[PBEsol] rhombohedral Ru4GeSi3 [R3]: computed smallest direct gap = 0.292 eV
[rev-vdW-DF2] hexagonal NbSbBr [P-6m2]: volume = 23.5 Å³/atom
[MACE-MPA-0+D3(BJ) (machine-learned potential)] monoclinic YSc6N7 [C2/m], -2% biaxial strain in the (010) plane: volume = 11.3 Å³/atom
[PBE] tetragonal EuFe2PAs [I4mm]: computed band gap = 0.00 eV
[revPBE] orthorhombic ZnGeO2 [Cmc21]: computed smallest direct gap = 2.045 eV
[PBEsol] monoclinic bismuth disulfide (BiS2) [C2/m]: shortest distance from S to its first shell of neighbours = 2.054 Å, longest distance from S to its first shell of neighbours = 2.817 Å
[PBE] Ho3Sm5Fe2Au2 [F-43m]: lattice constant a = 13.36 Å
[PET-OMat-S (machine-learned potential)] Zr2Nb3N5 [P-6m2] (remark: without LO-TO splitting): highest zone-center phonon = 607 cm-1
[PBEsol] ZnSnO3 [R32], +1% biaxial strain in the (0001) plane: lattice constant a = 5.330 Å, lattice constant c = 14.10 Å, density = 6.666 g/cm³, mean distance to the nearest neighbour = 2.042 Å, shortest distance from Sn to its first shell of neighbours = 2.048 Å, longest distance from Sn to its first shell of neighbours = 2.149 Å
[AM05] monoclinic ZrCS [C2/m]: computed band gap = 0.00 eV
[vdW-DF-cx] hexagonal MoTaSe4 [P-6m2] (remark: doubtful: it includes the strain energy of another functional's geometry): formation energy = -0.74 eV/atom
[LDA] rhombohedral NaCrSe2 [R-3m], +1% biaxial strain in the (0001) plane: largest spin moment on one atom = 2.894 μB, energy relative to the unstrained cell = 1.423 meV/atom, mean in-plane stress, positive in tension = 1.210 GPa [lab value: unstrained NaCrSe2 (R-3m): ordered moment = 2.36 μB (for Cr, powder neutron diffraction)]
[PBEsol] monoclinic In4AlN3Sb2 [Cm]: density of states within about 0.2 eV of the Fermi level = 0.246 states/eV per atom
[r2SCAN+rVV10] rutile hafnium(IV) oxide (remark: doubtful: it includes the strain energy of another functional's geometry): energy relative to the fluorite structure = -25.23 meV/atom
[PBEsol] tetragonal CuAg2BN2 [I4/mmm]: density of states within about 0.2 eV of the Fermi level = 0.407 states/eV per atom
[PBEsol] trigonal PbGa2H2 [P-3m1]: elastic constant C33 = 61.35 GPa, elastic constant C44 = 31.19 GPa, Drude plasma energy (in the basal plane) = 3.782 eV, Drude plasma energy (along c) = 2.034 eV, resistivity times mean free path, ρλ (in the basal plane) = 26.14 10⁻¹⁶ Ω m², Poisson's ratio (Hill average) = 0.295
[HSE06@PBE] tetragonal Na2HCl [P4/mbm]: computed band gap = 3.74 eV
[LDA] trigonal RuCu9Al2 [P-3m1], at 10 GPa: density of states within about 0.4 eV of the Fermi level = 0.457 states/eV per atom
[CHGNet 0.3.0 (machine-learned potential)] tetragonal Cu2ZnO4 [I41/amd], -1% biaxial strain in the (110) plane: energy relative to the unstrained cell = 0.226 meV/atom, mean in-plane stress, positive in tension = -0.320 GPa
[PBE] beta-trisilicon tetranitride, +1% biaxial strain in the (10-10) plane: electron effective mass = 0.50 m_e [lab value: Si3N4 (amorphous): electron mass = 0.5 m_e (film, approximate value)]
[PBEsol] rhombohedral K2CaC2O6 [R-3m], -3% biaxial strain in the (10-10) plane, other dimensions held (remark: without LO-TO splitting): highest zone-center phonon = 1447 cm-1 [lab value: unstrained K2CaC2O6 (R-3m): highest zone-centre phonon = 1401 cm⁻¹ (Raman spectroscopy)]
[PET-OMAD-S (machine-learned potential)] In3Al2NP4 [R3m]: lowest optical phonon at the zone centre (negative if imaginary) = 40.09 cm⁻¹
[PBEsol] tetragonal La2RuScO6 [P4/mmm]: density = 6.909 g/cm³, mean distance to the nearest neighbour = 2.138 Å, lattice constant a = 3.962 Å, lattice constant c = 7.958 Å, mean distance from the Ru site to its 6 nearest neighbours = 1.975 Å
[PBEsol] cubic TbYNi4 [F-43m]: computed band gap = 0.00 eV